{"formula": "F6KMgNi", "sg": "P42/mmc", "xc": "r2SCAN+U", "largest atomic magnetic moment [μB]": 2.22, "net magnetization [T]": 0.00, "min(E_non-FM) − EFM [meV per magnetic atom]": -74}
{"formula": "F6IrRu", "sg": "R-3", "xc": "r2SCAN meta-GGA", "largest atomic magnetic moment [μB]": 0.62, "net magnetization [T]": 0.12, "min(E_non-FM) − EFM [meV per magnetic atom]": 0.0}
{"formula": "BaCaMn4As4", "sg": "P4/mmm", "xc": "r2SCAN meta-GGA", "largest atomic magnetic moment [μB]": 3.87, "net magnetization [T]": 0.00, "min(E_non-FM) − EFM [meV per magnetic atom]": -418}
{"formula": "BaFe4O7Tm", "sg": "C2", "xc": "r2SCAN+U", "remark": "4f moments left out", "largest atomic magnetic moment [μB]": 3.54, "net magnetization [T]": 0.00, "min(E_non-FM) − EFM [meV per magnetic atom]": -46}
{"formula": "LiMn2NaO6", "sg": "C2/c", "xc": "r2SCAN+U", "remark": "the magnetic order is undecided", "largest atomic magnetic moment [μB]": 1.54, "net magnetization [T]": 0.39, "min(E_non-FM) − EFM [meV per magnetic atom]": 0.0}
{"formula": "AgCuF6K2", "sg": "P4/mmm", "xc": "r2SCAN meta-GGA", "remark": "the magnetic order is undecided", "largest atomic magnetic moment [μB]": 0.94, "net magnetization [T]": 0.09, "modulus of the electron spin polarization P(EF) [%]": 5, "min(E_non-FM) − EFM [meV per magnetic atom]": 2}
{"formula": "Be2C3Ta2", "sg": "P63/mmc", "xc": "r2SCAN meta-GGA", "remark": "the magnetic order is undecided", "largest atomic magnetic moment [μB]": 0.12, "net magnetization [T]": 0.12, "modulus of the electron spin polarization P(EF) [%]": 6, "min(E_non-FM) − EFM [meV per magnetic atom]": 2.2}
{"formula": "Sr2ScIrO6", "sg": "P21/c", "xc": "r2SCAN meta-GGA", "largest atomic magnetic moment [μB]": 0.84, "net magnetization [T]": 0.18, "modulus of the electron spin polarization P(EF) [%]": 100, "min(E_non-FM) − EFM [meV per magnetic atom]": 26}
{"formula": "Na2GdAcTe4", "sg": "Cccm", "xc": "r2SCAN+rVV10", "largest atomic magnetic moment [μB]": 7.03, "net magnetization [T]": 0.00, "min(E_non-FM) − EFM [meV per magnetic atom]": -5}
{"formula": "Cl7Fe2Mn", "sg": "P1", "xc": "r2SCAN+rVV10", "largest atomic magnetic moment [μB]": 4.27, "net magnetization [T]": 0.22, "modulus of the electron spin polarization P(EF) [%]": 100, "min(E_non-FM) − EFM [meV per magnetic atom]": -90}
{"formula": "NiCo(SeO3)2", "sg": "P21/c", "xc": "r2SCAN meta-GGA", "largest atomic magnetic moment [μB]": 2.55, "net magnetization [T]": 0.00, "min(E_non-FM) − EFM [meV per magnetic atom]": -24}
{"formula": "SrFeO3", "sg": "C2/m", "lab value": "SrFeO3 (Pm-3m): ordered moment 2.96 μB (for Fe, at 2 K, by neutron diffraction, on a single crystal), saturation moment per atom 0.7 μB (in a saturating field, 4 K, pulsed-field magnetization along [111])", "xc": "r2SCAN meta-GGA", "largest atomic magnetic moment [μB]": 1.82, "net magnetization [T]": 0.00}
{"formula": "KCr3O8", "sg": "C2/m", "xc": "r2SCAN+rVV10", "largest atomic magnetic moment [μB]": 2.21, "net magnetization [T]": 0.00, "min(E_non-FM) − EFM [meV per magnetic atom]": -11}
{"formula": "Co2F6Zn", "sg": "P42/mnm", "xc": "r2SCAN+U", "largest atomic magnetic moment [μB]": 2.64, "net magnetization [T]": 0.00, "min(E_non-FM) − EFM [meV per magnetic atom]": -6.5}
{"formula": "β-Cl3Ti", "xc": "r2SCAN+U+rVV10", "largest atomic magnetic moment [μB]": 0.73, "net magnetization [T]": 0.00, "min(E_non-FM) − EFM [meV per magnetic atom]": -233.4}
{"formula": "Gd2K5O10Tl3", "sg": "R-3m", "xc": "r2SCAN meta-GGA", "largest atomic magnetic moment [μB]": 6.86, "net magnetization [T]": 0.00, "min(E_non-FM) − EFM [meV per magnetic atom]": -4}
{"formula": "KNiCoTe2", "sg": "I-4m2", "xc": "r2SCAN+rVV10", "largest atomic magnetic moment [μB]": 1.87, "net magnetization [T]": 0.00, "modulus of the electron spin polarization P(EF) [%]": 0.0, "min(E_non-FM) − EFM [meV per magnetic atom]": -12}
{"formula": "MoO4Sr2", "sg": "Immm", "xc": "r2SCAN+U", "largest atomic magnetic moment [μB]": 1.01, "net magnetization [T]": 0.00, "modulus of the electron spin polarization P(EF) [%]": 0.0}
{"formula": "Mn2CrO6", "sg": "P21/c", "xc": "r2SCAN+U", "largest atomic magnetic moment [μB]": 2.54, "net magnetization [T]": 0.00, "min(E_non-FM) − EFM [meV per magnetic atom]": -12}
{"formula": "CuF4Mn", "sg": "C2/m", "xc": "r2SCAN+U", "remark": "the magnetic order is undecided", "largest atomic magnetic moment [μB]": 4.31, "net magnetization [T]": 0.67, "min(E_non-FM) − EFM [meV per magnetic atom]": -28.4}
{"formula": "Sr2AlRuO6", "sg": "I4/mmm", "xc": "r2SCAN meta-GGA", "largest atomic magnetic moment [μB]": 1.42, "net magnetization [T]": 0.00, "min(E_non-FM) − EFM [meV per magnetic atom]": -113}
{"formula": "Ga2Ni7O10", "sg": "P-3m1", "xc": "r2SCAN+U", "remark": "the magnetic order is undecided", "largest atomic magnetic moment [μB]": 1.68, "net magnetization [T]": 0.12, "min(E_non-FM) − EFM [meV per magnetic atom]": -90}
{"formula": "C14 TaCo2", "sg": "P63/mmc", "xc": "r2SCAN meta-GGA", "largest atomic magnetic moment [μB]": 1.70, "net magnetization [T]": 0.96, "modulus of the electron spin polarization P(EF) [%]": 10, "min(E_non-FM) − EFM [meV per magnetic atom]": 2}
{"formula": "Co2FeP2Ti", "sg": "I-42d", "xc": "r2SCAN meta-GGA", "largest atomic magnetic moment [μB]": 3.06, "net magnetization [T]": 0.60, "modulus of the electron spin polarization P(EF) [%]": 100, "min(E_non-FM) − EFM [meV per magnetic atom]": 111}